1. Hg2CdZnSe4 (space group I-4): r2SCAN+rVV10 enthalpy of formation -0.50 eV atom⁻¹
2. Hf3InC (space group Pm-3m): r2SCAN, for the best-conducting or the mean polarisation energy of the first plasmon for the polarisation of highest conductivity or averaged over polarisations 16.93 eV
3. Sr(HF2)2 (space group P4/mmm): hybrid DFT (HSE06) calculated band gap 9.29 eV
4. cesium trifluorostannate (space group R3c): r2SCAN+rVV10 net magnetic moment μ 0.00 Bohr magnetons per atom
5. ZrSeS (space group P3m1): r2SCAN+D4 atomic volume 24.6 A^3/atom
6. LiTi3N4 (space group Pm-3m): DFT (r2SCAN) ρ_calc 4.72 g/cm³, cohesive energy per atom 6.02 eV atom⁻¹, density of states at the Fermi level 0.145 per eV per atom
7. Li4Ru (space group I4/mmm): DFT (r2SCAN) ω_max(Γ) without LO-TO splitting 533 1/cm, frequency of the lowest-lying optical mode -208 1/cm
8. Mg3Pd4Sb4 (space group P-43m), wavelength: 633, thickness: 10: PBEsol, from the optical spectrum intraband plasma energy ħω_p 5.40 eV
9. HfPd (space group Cmcm): DFT (r2SCAN) atomic volume 18.5 A^3/atom
10. HfSeS (space group F-43m): r2SCAN+rVV10, averaged at 300 K direction-averaged hole mass 0.71 mₑ
11. chalcopyrite AgFeSe2: DFT (r2SCAN) maximum local magnetic moment 3.45 μB, μ_0M_s 0.00 T
12. TiTaH7As4O18 (space group P1): DFT (r2SCAN) calculated band gap 4.01 eV
13. ZrH (space group P4/nmm): DFT (r2SCAN) ρ_calc 5.79 g/cm³, cohesive energy per atom 4.41 eV atom⁻¹, density of states at the Fermi level 0.556 per eV per atom
14. niobium oxydibromide (space group Imm2): r2SCAN+D4 net magnetic moment μ 0.00 Bohr magnetons per atom
15. LiZnGe (space group P-6m2): r2SCAN, for the best-conducting or the mean polarisation energy of the first plasmon for the polarisation of highest conductivity or averaged over polarisations 14.29 eV
16. barium ferroniobate (space group P4/mmm): DFT (r2SCAN) atomic volume 13.4 A^3/atom
17. Mg2ZnGa2 (space group P4/mbm): DFT (r2SCAN) solar absorptance of a flat surface 25 %, LSPR quality factor −ε′/ε″ (λ = 250 nm) 2.20, reflectivity R(λ = 250 nm) 77 %, visible light transmittance of a film 10 nm thick 11 %, polarization contrast in reflectance at 250 nm 9 points
18. Sc3WC4 (space group I4/mmm): DFT (PBEsol) electron-phonon resistivity at 300 K 18.4 μΩ·cm
19. ZrCuGeAs (space group P4/nmm): anisotropic Eliashberg theory in PBEsol Tc (aniso. Eliashberg) 0.0 K
20. CaDyS2 (space group Fd-3m), wavelength: 555, thickness: 200: DFT (PBEsol) polarization contrast in reflectance at 555 nm 0 points
21. Ta2MoS6 (space group P3m1): rev-vdW-DF2 enthalpy of formation -1.04 eV atom⁻¹
22. monoclinic thallium indium sulfide: r2SCAN+rVV10, averaged at 300 K direction-averaged hole mass 0.44 mₑ
23. Ba4HgGa (space group P4/mmm): DFT (r2SCAN) α²F-weighted log-average phonon energy from r2SCAN 7.3 meV, r2SCAN product λ⟨ω²⟩ of EPC constant and mean square phonon frequency 24 meV²
24. Ba2H2S (space group P-3m1): DFT (r2SCAN) ρ_calc 3.95 g/cm³, signed distance to the hull of all other phases (positive above) 23 meV/atom, cohesive energy per atom 3.67 eV atom⁻¹
25. Li6BeO4 (space group Pban): hybrid DFT (HSE06) calculated minimum direct band gap 7.20 eV
26. HfCo3BeB (space group P-6m2): DFT (r2SCAN) ρ_calc 9.87 g/cm³, signed distance to the hull of all other phases (positive above) 65 meV/atom, cohesive energy per atom 5.44 eV atom⁻¹, density of states at the Fermi level 0.44 per eV per atom
27. γ′-GaSe (space group R-3m): hybrid DFT (HSE06) atomic volume 27.7 A^3/atom [observed: GaSe (P63/mmc): volume = 24.24 Å³/atom (diffraction)]
28. Cu3NbSe3S (space group R3m): DFT (r2SCAN) net magnetic moment μ 0.00 Bohr magnetons per atom
29. InSI (space group Pmmn): r2SCAN+rVV10 net magnetic moment μ 0.00 Bohr magnetons per atom
30. YThTe4Cl (space group I4mm): r2SCAN+rVV10 solar absorptance of a flat surface 55 %, LSPR quality factor −ε′/ε″ (λ = 633 nm) 0.00, reflectivity R(λ = 633 nm) 32 %, polarization contrast in reflectance at 633 nm 8 points
31. Sr3O(O2)2 (space group C2/m): DFT (r2SCAN) ρ_calc 4.73 g/cm³, signed distance to the hull of all other phases (positive above) 29 meV/atom
32. CaY3Si4C2 (space group P2/m): DFT (r2SCAN) ω_max(Γ) without LO-TO splitting 1604 1/cm, frequency of the lowest-lying optical mode 80 1/cm, root mean square phonon frequency ω_rms 387 1/cm